Simulation summary

Calculations on a H_i⁰ center in Mg5Zn2O7 in C2/m, #12 (supercell size: 42 atoms) with PBE yield a greatest distance moved by any host atom of 0.347 Å.

With PBE+D3(BJ), we obtain for a B32 LiZn(111) slab (film thickness 7.1 Å) a calculated electronic band gap of 0.00 eV.

With r2SCAN, we obtain for a HfTa2Si6(001) slab in C222, #21 (film thickness 6.6 Å) a WF of 4.11 eV.

With PBE, we obtain for an O_N center in rock-salt HfN (1 in every 16 substituted) an average DOS within approximately ±0.4 eV of the Fermi level of 0.301 states/eV per atom.

With r2SCAN, we obtain for the (0001) surface of ScSn3 in P63/mmc (5.6 Å film) a calculated electronic band gap of 0.00 eV.

With LDA, we obtain for a V_Zn⁰ center in K4ZnPAs in R3m, #160 (28-atom cell, chemical potentials of the pure elements) (remark: doubtful: it includes the strain energy of another functional's geometry) an energy of formation of 1.73 eV.

Calculations on the (010) surface of HfTi3N4 in C2/m (7.7 Å film) with PET-OMAD-S (machine-learned potential) yield a surface energy per unit area of 2.94 J m⁻².

With HSE06@PBE, we obtain for a 2D sheet of Ta2Mo2O11 in R-3m, #166 (1 monolayer) an electron affinity of 5.31 eV.

Calculations on a CoCuAl(110) slab in F-43m, #216 (film thickness 9.7 Å) with PBEsol yield an average DOS within approximately ±0.2 eV of the Fermi level of 0.840 states/eV per atom and a largest local magnetic moment (spin contribution) of 1.030 μ_B.

With r2SCAN+rVV10, we obtain for a TaGeC2(10-10) slab in P63mc, #186 (film thickness 5.6 Å) (remark: doubtful: it includes the strain energy of another functional's geometry) a surface energy per unit area of 1.90 J m⁻².

With PBE, we obtain for an YTaO4(010) slab in P21/c, #14 (film thickness 7.4 Å) a surface energy per unit area of 0.98 J m⁻².

Calculations on AgAlSb4O12 in P2/m with SevenNet-l3i5 (machine-learned potential) yield a G_Hill of 45.18 GPa and an aggregate Young's modulus Y (VRH) of 121.0 GPa.

Calculations on bcc V with PBE yield a volume of 13.5 Å3/atom. Experimentally, it has a volume of 13.85 Å³/atom (300 K, diffraction).

With WC, we obtain for the (101) surface of CuO in P42/mmc (10.3 Å film) an average DOS within approximately ±0.2 eV of the Fermi level of 0.583 states/eV per atom.

Calculations on a Ga_Pb center (site 2 of 2) in Pb3Se2Te in C2/m, #12 (1 in every 15 substituted) with PBE yield a unit-cell edge length a of 7.679 Å, a unit-cell parameter b of 13.58 Å, a unit-cell edge length c of 4.464 Å, a mean dopant–neighbour distance over the 6 closest atoms of 3.105 Å and a ΔV_atom/V_atom of -0.771 %.

Calculations on a Sb_S center in In3GaSe3S in P3m1, #156 (-3% biaxial strain in the (0001) plane (indexed on the ordered cell), 1 in 4) with PBE+D3(BJ) (remark: doubtful) yield a net magnetic moment of the simulation cell (spin only) of 0.328 μ_B and a largest local magnetic moment (spin contribution) of 0.029 μ_B.